Simulation summary

r2SCAN run on Y2AlSi2 (#71), under biaxial strain of +1% in the (001) plane finished: a-axis length = 4.118 Å, unit-cell parameter b = 5.767 Å, cell length c = 8.701 Å, mass density = 4.194 g/cm³, ⟨dNN⟩ = 2.702 Å, d_min(Si–first shell) = 2.418 Å [experiment: Y2AlSi2 (Immm): a = 4.05, b = 5.748, c = 8.663 Å (single crystal, single-crystal X-ray diffraction, on the paper's own axes)]
HSE06 run on AgTaO3 (R-3c) finished: a-axis length = 5.531 Å, cell length c = 13.76 Å, mass density = 9.206 g/cm³, ⟨dNN⟩ = 2.085 Å [experiment: AgTaO3 (perovskite type): density = 9.244 g/cm³ (X-ray cell volume)]
r2SCAN+D3(BJ) run on P2Se (#11) finished: a-axis length = 5.267 Å, unit-cell parameter b = 3.380 Å, cell length c = 7.439 Å, mass density = 3.708 g/cm³, ⟨dNN⟩ = 2.271 Å, mean nearest-neighbour (NN) distance of selenium for a coordination number of 2 = 2.314 Å
r2SCAN run on AuSnSb (#216) finished: a-axis length = 6.790 Å, mass density = 9.281 g/cm³, ⟨dNN⟩ = 2.940 Å, mean nearest-neighbour (NN) distance of gold for a coordination number of 8 = 2.940 Å
PBEsol run on WPtAg (#129) finished: a-axis length = 2.776 Å, cell length c = 12.21 Å, mass density = 17.19 g/cm³, ⟨dNN⟩ = 2.724 Å
r2SCAN run on Sr2P (#141) finished: a-axis length = 6.050 Å, cell length c = 13.47 Å, mass density = 2.778 g/cm³, ⟨dNN⟩ = 3.012 Å
r2SCAN run on stannic sulfide (#60) finished: a-axis length = 5.848 Å, unit-cell parameter b = 7.234 Å, cell length c = 6.372 Å, mass density = 4.506 g/cm³, ⟨dNN⟩ = 2.527 Å, mean nearest-neighbour (NN) distance of tin for a coordination number of 6 = 2.572 Å [experiment: SnS2 (berndtite, P-3m1): density = 4.5 g/cm³ (synthetic)]
r2SCAN+D3(BJ) run on SbS2 (#12) finished: a-axis length = 13.68 Å, unit-cell parameter b = 3.923 Å, cell length c = 5.498 Å, mass density = 4.434 g/cm³, ⟨dNN⟩ = 2.320 Å, conventional unit-cell parameter β = 109.2 degrees
r2SCAN run on Rh4NiAu (#123) finished: a-axis length = 2.716 Å, cell length c = 11.27 Å, mass density = 13.33 g/cm³, ⟨dNN⟩ = 2.616 Å
r2SCAN run on Ti6SnSb2 (#189) finished: a-axis length = 7.202 Å, cell length c = 3.807 Å, mass density = 6.307 g/cm³, ⟨dNN⟩ = 2.749 Å
r2SCAN run on TaNbGe (Fmmm) finished: a-axis length = 5.279 Å, unit-cell parameter b = 8.748 Å, cell length c = 8.774 Å, mass density = 11.36 g/cm³, ⟨dNN⟩ = 2.663 Å
r2SCAN run on InCdGaF6 (#149), under biaxial strain of +3.6% in the (0001) plane finished: a-axis length = 5.809 Å, cell length c = 5.275 Å, mass density = 4.427 g/cm³, ⟨dNN⟩ = 2.049 Å, d_min(Ga–first shell) = 1.917 Å, maximum distance from Ga to its first-shell neighbors = 1.917 Å